Computed values

r2SCAN+rVV10 gives the (110) Ru3Ir2NiAl2 surface in P4/mmm (film thickness 9.6 Å) a WF of 5.09 eV.
MS-B86bl gives In2Ga4P3Sb3 in P3m1 a calculated energy gap between occupied and unoccupied states of 0.000 eV.
SevenNet-l3i5 (machine-learned potential) gives CsKSiF6 in F-43m a Voigt–Reuss–Hill shear modulus of 4.87 GPa, a Young's modulus (Voigt–Reuss–Hill average) of 13.21 GPa, a highest Γ-point phonon frequency of the simulation cell of 695.9 1/cm, a Hill-averaged Poisson ratio of 0.357, a longitudinal wave velocity of the polycrystalline aggregate of 2.643 km/s and an aggregate shear-wave velocity VS of 1.246 km/s.
DFT-PBEsol gives the (110) CoPt2Cu surface in P4/mmm (film thickness 7.6 Å) a mean density of states in a window of roughly ±0.2 eV centred on EF of 1.047 states/eV per atom, a spin polarisation of the electronic states near the Fermi level of -47.60 % and a highest spin moment of any atom of 2.104 μB.
PET-MAD-S 1.6 (machine-learned potential) predicts that a neutral Bi vacancy in Sc4InBiN2 in P-6m2 (32-atom cell, from the pure elements) has a ΔEf of 1.29 eV.
SevenNet-0 (machine-learned potential) gives a vanadium-on-titanium substitution in Ti2ZnN MAX phase (substitution level 1/16) an energy of substitution of 1.05 eV.
r2SCAN+rVV10 predicts that a rhodium-on-cobalt substitution (6-fold site) in Co2Al5 in P63/mmc (substitution level 1/8) (remark: doubtful: the average over energy may be far from the value at the Fermi level itself, and can even change the other way) has a mean density of states in a window of roughly ±0.4 eV centred on EF of 0.242 states/eV per atom.
DFT (r2SCAN) predicts that a neutral hydrogen interstitial in ZrIn6 in Fm-3m (28 atoms/cell) has a mean density of states in a window of roughly ±0.4 eV centred on EF of 0.498 states/eV per atom.
DFT-PBEsol gives the (11-20) Mg2ScPd2 surface in P-3m1 (film thickness 9.0 Å) a WF of 3.78 eV.
DFT (r2SCAN) gives a neutral Ba interstitial in Ba4Ni in Fdd2 (30-atom cell, Ni-rich) a ΔEf of 1.33 eV.
vdW-DF3-opt1 predicts that the (101) Zr2TiZn3 surface in P4/mmm (film thickness 6.1 Å) (remark: doubtful: it includes the strain energy of another functional's geometry) has a surface energy γ of 2.15 J/m^2.
hybrid DFT (HSE06) predicts that the (001) FeSi2 surface in P4/mmm (film thickness 5.1 Å) has a calculated Eg of 0.00 eV. Experimentally, bulk FeSi2 (beta (orthorhombic), Cmce) has a band gap of 0.81 eV (single crystal, 4 K, optical transmission).
DFT (LDA) gives the (010) SrMg5In6 surface in Cmmm (film thickness 14.2 Å) a WF of 3.69 eV.
HSEsol predicts that a sheet of MgGeF4 in P1 (2 layers) has an electron affinity χ of 1.68 eV.
PET-MAD-S 1.6 (machine-learned potential) gives a fluorine-on-nitrogen substitution (next to 3 Mo and 3 V) in TiVMo2N4 in P-6m2 (substitution level 1/16) an energy of substitution of -0.36 eV.
DFT (r2SCAN) predicts that a mercury-on-indium substitution in Ba2RuInO6 in Fm-3m (substitution level 1/4) (remark: not the ground state) has a lattice constant a of 8.260 Å, an average bond length at the dopant site (6 nearest neighbors) of 2.244 Å and a volume change per atom of 1.630 %.
r2SCAN+D3(BJ) predicts that a two-dimensional structure of HfTaSSe3 in Pm (1 layer thick) has a formation enthalpy of -1.20 eV per atom.
hybrid DFT (HSE06) predicts that the (110) Cd2OS surface in I-42d (film thickness 3.9 Å) has a calculated Eg of 2.79 eV.
DFT-PBEsol gives RbK2Cl3 in Immm an incompressibility of 18 GPa.
hybrid DFT (HSE06) gives the (110) IrPt8 surface in I4/mmm (film thickness 17.6 Å) a mean density of states in a window of roughly ±0.2 eV centred on EF of 1.225 states/eV per atom.
HISS gives BaHfSe3 in Cmcm a calculated min. direct gap of 1.555 eV.
MACE-MPA-0+D3(BJ) (machine-learned potential) gives a two-dimensional structure of Hf4ZrS5Se5 in Cm (2 monolayers) a cleavage energy of 0.44 J/m^2.
r2SCAN+D3(BJ) gives AgBrCl in Cm a V/N of 25.6 Å³ per atom.
PBEsol+DMFT gives Sc6FeRu8Sn3 in P-31m (two solute atoms far from each other) a maximum long-time d-shell magnetic moment in the paramagnetic phase of 1.989 μB and a maximum instantaneous local moment of a d shell of 2.356 μB.